Q: What does r2SCAN+D3(BJ) give for LiH₃O₂ in C2/m?
A: The volume is 7 Å3/atom.
Experimentally, it has a volume of 7.59 Å³/atom (diffraction).

Task: estimate the r²SCAN result for Mo₆SnPb in Pm3̄ ((001)-plane biaxial strain: -0.75%).
Answer: mass per unit volume 11.21 g/cm³, average distance from each atom to its closest neighbor 2.599 angstrom, shortest Sn–X distance (X in the first shell) 2.839 angstrom, longest Sn–X distance (X = first-shell neighbor) 2.865 angstrom and lattice strain Δd/d_0 of the (001) planes 0.533 %

Task: estimate the r²SCAN result for Ga₄AlBAs₆ in P3m1 ((112̄0) plane strained biaxially by +2%, remaining dimensions unchanged).
Answer: E_strain 9.954 meV per atom and direction-averaged in-plane stress σ_ip (positive for tension) 3.570 GPa

Q: What does MACE-MPA-0 (machine-learned potential) give for GdSb₂O₄Cl in P4/mmm?
A: The lowest ω_opt(Γ) (< 0 if imaginary) is 67.48 1/cm.

Task: estimate the r2SCAN+rVV10 result for PdNi₃ in I4/mmm.
Answer: volume 12 Å3/atom

Q: What does r2SCAN+D4 give for C4H10N2S4 in P21/c (+4.5% shear strain between [010] and [001])?
A: The harmonic average of the effective mass of holes over crystal directions is 1.346 m0.

Task: estimate the MS-PBEl result for Nb₄B₂SnSe in P6̄m2 (remark: doubtful: it includes the strain energy of another functional's geometry).
Answer: formation enthalpy -0.6 eV atom⁻¹

Q: What does r²SCAN give for MgSn₃C₄N₈ in R3̄m (using the MgZn₃C₄N₈ cell parameters)?
A: The density of states within about 0.4 eV of the Fermi energy is 0.060 states/eV per atom, the c11 is 113.4 GPa, the c12 is 162.1 GPa, the c13 is 226.8 GPa, the c33 is 466.1 GPa and the c44 is -18.18 GPa.

Task: estimate the r²SCAN result for orthorhombic MnCoSi in Pnma (-1% uniaxial strain along [010]).
Answer: magnetization M 1.3 μB per atom

Q: What does PBEsol+DMFT give for Ca₃MgFe₂O₉ in P3̄m1?
A: The max. long-lived d moment (PM state) is 2.803 μB and the largest instantaneous d-electron local moment is 3.075 μB.

Q: What does PBEsol give for Ta₃Nb₄ in R3m (using the Ta₃Mo₄ cell parameters)?
A: The density of states within about 0.2 eV of the Fermi energy is 1.295 states/eV per atom.

Q: What does MACE-MPA-0 (machine-learned potential) give for MoPt₃ in R3̄m?
A: The c44 is 65.01 GPa, the VRH Poisson's ratio is 0.361, the longitudinal acoustic velocity (polycrystalline average) is 4.476 km/s, the transverse elastic wave velocity in the polycrystal is 2.085 km/s and the Θ_D (elastic) is 279.9 K.

Task: estimate the LDA result for Fe₃Sn in P6₃/mmc.
Answer: magnetization M 1.6 μB per atom
Experiment gives Fe3Sn (P63/mmc) a net moment of 1.7 μB/atom (at 2 K, by SQUID magnetometry, on a single crystal).

Task: estimate the r²SCAN result for KBa₂BiO₅ in Immm ((010)-plane biaxial strain: -1.5%).
Answer: volume 18 Å3/atom

Task: estimate the r²SCAN result for C₂₆H₈F₄N₄S₂ in P2₁/c (at 0.5 gigapascals) (remark: doubtful).
Answer: electron effective mass 2.00 m0

Q: What does r2SCANh give for ZnCdSi2As4 in I-4?
A: The theoretical band-gap energy is 1.8 eV.

Task: estimate the revTPSS result for Cs2PtTeO6 in P-3m1 (remark: doubtful).
Answer: harmonic average of the effective mass of holes over crystal directions 5.299 m0

Task: estimate the PBEsol result for VMnIrCo in Pmmm.
Answer: formation enthalpy -0.3 eV atom⁻¹

Task: estimate the PBEsol result for fct PtFe ((001)-plane biaxial strain: +0.8%) (remark: not the ground state).
Answer: magnetization M 0.0 μB per atom
In experiments on unstrained PtFe (P4/mmm), the net moment is 1.7 μB/atom.

Q: What does r²SCAN give for ordered Mg₀.₅Zn₀.₅SnO₃ in R3 (using the ZnCdSn₂O₆ cell parameters)?
A: The average distance from each atom to its closest neighbor is 2.071 angstrom and the average distance from the Mg site to its 3 nearest neighbors is 2.084 angstrom.

Task: estimate the BEEF-vdW result for Pb₂SBr₂ in R3̄m.
Answer: electron effective mass 0.35 m0

Task: estimate the r2SCAN+rVV10 result for Sc₂ZrNiCu₂Al₃ in Amm2 ((100) plane strained biaxially by +2.25%, remaining dimensions unchanged).
Answer: density of states within about 0.2 eV of the Fermi energy 0.494 states/eV per atom, E_strain 12.25 meV per atom and direction-averaged in-plane stress σ_ip (positive for tension) 5.203 GPa

Q: What does PBEsol give for Zr₃CN₂ in P3̄m1?
A: The volume is 12 Å3/atom.

Task: estimate the HSEsol result for Ti2Ag3 in I4/mmm (at 5 GPa).
Answer: theoretical band-gap energy 0.0 eV

Task: estimate the PBEsol result for Cu₂CdGeS₂Te₂ in C2.
Answer: volume 24 Å3/atom

Task: estimate the PBEsol result for Co₄Pd₄PtNi₄ in I4/m.
Answer: magnetization M 0.9 μB per atom

Task: estimate the MACE-MPA-0 (machine-learned potential) result for NaPbRhH₆ in F4̄3m.
Answer: volume 12 Å3/atom

Q: What does EAM (force field) give for CoPt₆Al in P4/mmm?
A: The volume is 14 Å3/atom.

Q: What does r²SCAN give for AuAs₃O₈ in C2/m?
A: The electron effective mass is 0.63 m0.

Q: What does PBEsol give for ordered In₀.₅Al₀.₅P₀.₅As₀.₅ in Pmm2 (at 3 gigapascals)?
A: The longest P–X distance (X = first-shell neighbor) is 2.511 angstrom and the change in cell volume is -3.863 %.

Task: estimate the PBEsol result for Cd₃MnS₃Se in Amm2.
Answer: longest S–X distance (X = first-shell neighbor) 2.546 angstrom

Task: estimate the rev-vdW-DF2 result for ordered PtSSe₀.₅Te₀.₅ in P1 (Cm-ordered, unlike-pair fraction 46%).
Answer: volume 20 Å3/atom